{"compound": "GaAl2PAs2", "space_group": "I-4m2", "system": "+1% uniaxial strain along [001]", "method": "GFN1-xTB (tight binding)", "cell volume per atom [Å3/atom]": 22}
{"compound": "Rh₂AgZn₃", "space_group": "P4/mmm", "method": "SOGGA11", "cell volume per atom [Å3/atom]": 15}
{"compound": "BaAg₂S₂", "space_group": "I4/mmm", "method": "DFT (LDA)", "cell volume per atom [Å3/atom]": 21, "expt.": "BaAg2S2 (P-3m1): volume 23.97 Å³/atom (diffraction)"}
{"compound": "Be2SSe", "space_group": "P-4m2", "system": "at 4 GPa", "method": "DFT-PBEsol", "cell volume per atom [Å3/atom]": 15}